Calculations on the (110) surface plane of MnPdNiAl (space group No. 99) (slab thickness = 8.3 Å) with WC yield a theoretical band gap of 0.00 eV.

Calculations on MgGeO3 (space group No. 12) with PBE0 yield a theoretical band gap of 5.23 eV. In experiments on MgGeO3 (Pbca), the optical gap is 5.68 eV (polycrystal, 295 K, diffuse reflectance).